Computed values

Formula & Symmetry & System & experiment & Theory & Remark & Result \\
\hline
triclinic LiPVO4F & P-1 & - & a = 5.169, b = 5.309 Å (on the paper's own axes) & r²SCAN & - & unit cell dimension a 5.157 Å; b-axis length 5.300 Å; lattice parameter c 7.271 Å \\
U4Ir4GaSn & P4/m & - & - & HSE & - & calculated energy gap 0.00 eV \\
orthorhombic Cd4ZnS4Se & Imm2 & - & - & HSE & - & calculated Eg^dir 1.977 eV \\
Ag2Al & P21/m & (010) surface, 8.9 Å film & - & TM & doubtful: it includes the strain energy of another functional's geometry & γ_surf 1.38 J/m² \\
HfPtAl & P-62c & Au substituting for Pt (9-fold site), 1 in 12 & - & GGA-PBEsol & - & ΔE_sub 1.30 eV \\
hexagonal Ti3AsSe3 & P6_3/m & - & - & HSE & doubtful: it includes the strain energy of another functional's geometry & heat of formation -1.25 eV atom⁻¹ \\
tetragonal PdAuSn & I4mm & (110) surface plane, 15.0 Å thick & - & r²SCAN+SOC & - & calculated energy gap 0.00 eV \\
orthorhombic Mg2PdO4 & Cmmm & - & - & MACE-MPA-0 (machine-learned potential) & - & incompressibility 103 GPa \\
trigonal CdHg4Zn3S8 & P3m1 & Mg-for-Zn substitution (site 3 of 3), 1/9 substitution & - & HSE & - & calculated maximum gap around the Fermi energy 1.093 eV; calculated ε(lowest unoccupied) − ε(highest occupied) 1.093 eV \\
monoclinic MgV2Se4 & C2/m & (010) surface plane, 6.8 Å thick & - & r²SCAN & doubtful: it includes the strain energy of another functional's geometry & γ_surf 0.47 J/m² \\
Ta2WMoC4 & P3m1 & Nb substituting for Ta (site 1 of 2), 1 in 8 & - & r²SCAN+SOC & - & ΔE_sub 0.11 eV \\
monoclinic La2NiGeO6 & C2/m & neutral La vacancy, 30 atoms/cell & - & HSE & not the ground state & calculated maximum gap around the Fermi energy 0.947 eV; calculated ε(lowest unoccupied) − ε(highest occupied) 0.947 eV; cell spin magnetic moment 3 Bohr magnetons; maximum atom-resolved spin moment 1.099 Bohr magnetons \\
Ni2Si & Pmmn & (010) surface, 3.8 Å film & Ni2Si (Pnma): work function 4.94 eV & MGGAC & - & E_vac − EF 5.05 eV \\
rhombohedral Ba2LaTaO6 & R-3 & Zr-for-La substitution, 1/4 substitution & - & OFR2 & doubtful: it includes the strain energy of another functional's geometry & ΔE_sub 0.78 eV \\
triclinic Ni5Sb2 & P-1 & - & - & optB86b-vdW & - & density of states N(E) averaged over approximately EF ± 0.4 eV 0.748 states/eV per atom \\
rhombohedral RhTe6I3 & R-3c & Ru-for-Rh substitution, 1/4 substitution & - & rev-vdW-DF2 & - & ΔE_sub 1.15 eV \\
tetragonal MgHfBi & I4/mmm & - & - & HSE & - & incompressibility 66 GPa \\
Bi4Se3Te3 & Cm & - & - & SCAN+rVV10 & - & volume per atom 31.6 A^3/atom \\
rhombohedral TaIr3 & R-3m & Zr-for-Ta substitution (site 1 of 2), 1/12 substitution & - & HSE & - & density of states N(E) averaged over approximately EF ± 0.4 eV 0.297 states/eV per atom \\
orthorhombic CdGaNO & Pca2_1 & (100) surface plane, 11.6 Å thick & - & HISS & doubtful: it includes the strain energy of another functional's geometry & γ_surf 1.29 J/m² \\
orthorhombic FrTl3I4 & Cmmm & Mg-for-Tl substitution (site 1 of 2), 1/12 substitution & - & r²SCAN & doubtful: the k-mesh, or the interpolation on it, may be too coarse & unit cell dimension a 10.29 Å; lattice parameter c 5.051 Å \\
tetragonal NiCu8 & I4/mmm & Mn-for-Cu substitution (next to 10 Cu and 2 Ni), 1/24 substitution & - & MACE-MPA-0 (machine-learned potential) & - & ΔE_sub 0.11 eV \\
tetragonal SrCa2Zn2 & P4/mbm & Ga-for-Zn substitution, 1/12 substitution & - & GGA-PBEsol & - & ΔE_sub -0.41 eV \\
rhombohedral HfTaCN & R-3m & - & - & GGA-PBEsol & - & heat of formation -1.20 eV atom⁻¹ \\
orthorhombic Sc5Co2Te & Fmmm & Bi-for-Sc substitution (4-fold site), 1/20 substitution & - & vdW-DF3-opt2 & doubtful: it includes the strain energy of another functional's geometry & ΔE_sub -0.18 eV \\
SnGe5Si8 & Cm & neutral Si vacancy (site 4 of 8), 42-atom cell & - & HSEsol & - & calculated ε(lowest unoccupied) − ε(highest occupied) 0.000 eV; cell spin magnetic moment 0.000 Bohr magnetons; maximum atom-resolved spin moment 0.000 Bohr magnetons \\
hexagonal La3HfBi5 & P6_3/mcm & Y-for-La substitution, 1/12 substitution & - & GGA-PBEsol & - & density of states N(E) averaged over approximately EF ± 0.4 eV 0.341 states/eV per atom \\
tetragonal BaMn2PAs & I4mm & - & - & GGA-PBEsol & doubtful: the cells may be in different spin or electronic states, so their differences needn't come from the stated change & density of states N(E) averaged over approximately EF ± 0.4 eV 0.702 states/eV per atom \\
BaScAuS3 & Cmcm & - & - & GGA-PBEsol & - & heat of formation -1.54 eV atom⁻¹ \\
tetragonal SrZn2AlSi & I4mm & (100) surface plane, 4.2 Å thick & - & SG4 & - & calculated energy gap 0.00 eV \\
AgCu2Al2 & P4/mbm & (100) surface, 10.7 Å film & - & HSE & - & density of states N(E) averaged over approximately EF ± 0.2 eV 0.150 states/eV per atom \\
cubic MgCuP & F-43m & (110) surface plane, 10.2 Å thick & - & optB88-vdW & - & IP 3.89 eV \\